WC gives Ga2NP (P3m1) (under biaxial strain of +1% in the (0001) plane) a calculated bandgap energy of 0.00 eV.
r²SCAN gives ZrNb3C2N2 (Pm) (at the lattice parameters of TaNb3C2N2) a calculated bandgap energy of 0.00 eV.
In the lab, W3Si (A15, Pm-3n) shows a band gap of 0 eV (a metal, no gap). r2SCAN+SOC gives the tungsten silicide W3Si (P4_2/nbc) a calculated bandgap energy of 0.00 eV.
In the lab, AgAlO2 (Pna21) shows a band gap of 2.95 eV (powder). HSEsol predicts that AgAlO2 (P63/mmc) has a calculated bandgap energy of 2.92 eV.
LAK predicts that a sheet of GeSSe (+2% biaxial strain in its plane) has a calculated bandgap energy of 0.73 eV.
In experiments on ZrHg3 (Pm-3m), the band gap is 0 eV (a metal, no gap). vdW-DF-cx gives intermetallic ZrHg3 (Pm-3m) a calculated bandgap energy of 0.00 eV.
As measured, BaZr0.5Sn0.5O3 (alloy, Pm-3m) has a band gap of 4.2 eV (UV-vis diffuse reflectance at room temperature). WC gives Ba2ZrSnO6 (P4/mmm) a calculated bandgap energy of 2.67 eV.
Experiment gives unstrained Ba2CdB6O12 (R-3) a band gap of 4.59 eV (powder, UV-vis-NIR diffuse reflectance). HSE06@PBE predicts that Ba2CdB6O12 (R-3) ([1-100], [0001] shear strain component = +4.5%) has a calculated bandgap energy of 5.98 eV.
GGA-PBE predicts that intermetallic CoPtNi2 (C2/m) has a calculated bandgap energy of 0.00 eV.
In experiments on unstrained BN (hexagonal, P63/mmc), the band gap is 6.4 eV (approximate). HSE06@PBE predicts that h-BN (under biaxial strain of -2% in the (0001) plane) has a calculated bandgap energy of 4.97 eV.
HSE gives the lithium manganese oxide LiMn2O3 (C2/c) (remark: not the ground state) a calculated bandgap energy of 0.00 eV.
GW (G₀W₀@PBE) predicts that InBP2 (P-4m2) has a calculated bandgap energy of 0.57 eV.
GGA-PBEsol gives intermetallic Ni3Cu3Sn2 (Pm) (under biaxial strain of +1.5% in the (001) plane) a calculated bandgap energy of 0.00 eV.
In experiments on GaAl3N4 (alloy, P63mc), the band gap is 5.2 eV (film, doped, 295 K, photoluminescence). MS2 gives GaAl3N4 (P-43m) a calculated bandgap energy of 3.73 eV.
HSE06@PBE predicts that HgAsNI2 (Amm2) (3 GPa) has a calculated bandgap energy of 1.64 eV.
MS2 gives HfZr4CN4 (Imm2) a calculated bandgap energy of 0.00 eV.
r²SCAN gives TaWCN (R3m) a calculated bandgap energy of 0.00 eV.
Experimentally, CuCl (F-43m) has a band gap of 3.3 eV (at the zone centre). PW91 gives wurtzite CuCl a calculated bandgap energy of 0.59 eV.
GGA-PBEsol gives ordered PbSe0.8Te0.2 (I-4m2) a calculated bandgap energy of 0.40 eV.
GGA-PBE predicts that NiCu7 (C2/m) (-1.2% biaxial strain in the (001) plane) has a calculated bandgap energy of 0.00 eV.
HSE06@PBE gives a freestanding sheet of SnGeSeTe (+3% uniaxial strain along the shortest lattice vector) a calculated bandgap energy of 1.11 eV.
r²SCAN gives the copper gallium silicide CuGaSi (P4/nmm) a calculated bandgap energy of 0.00 eV.
HSE predicts that ordered Sc0.5Al0.5N (P4/mmm) has a calculated bandgap energy of 1.83 eV.
HSE06@PBE predicts that CdSn2ZnO4 (Imm2) (at 1.5 GPa) has a calculated bandgap energy of 1.16 eV.
As measured, BP (F-43m) has a band gap of 2.02 eV. GW (G₀W₀@LDA) gives wurtzite BP a calculated bandgap energy of 1.90 eV.
r²SCAN gives the potassium indium titanium oxide KInTi2O6 (P4/mmm) (5 GPa) a calculated bandgap energy of 1.43 eV.
GW (G₀W₀@PBE) gives Sn2GeSiO8 (Cmmm) (+2.4% uniaxial strain parallel to [001]) a calculated bandgap energy of 2.97 eV.
Experiment gives unstrained AlN (zincblende, F-43m) a band gap of 5.4 eV (0 K). HSE06@PBE predicts that zincblende AlN (under biaxial strain of +1.5% in the (111) plane) has a calculated bandgap energy of 4.48 eV.
r²SCAN gives TiSiC2 (P3m1) (under biaxial strain of +2% in the (0001) plane) a calculated bandgap energy of 1.48 eV.
WC predicts that intermetallic W5Co (Cmmm) has a calculated bandgap energy of 0.00 eV.
GGA-PBEsol gives Cd4Mg2S3Se3 (P3m1) a calculated bandgap energy of 1.05 eV.
PBE+D3(BJ) predicts that TaPtS2Se2 (P-3m1) (under biaxial strain of +1% in the (0001) plane) has a calculated bandgap energy of 0.00 eV.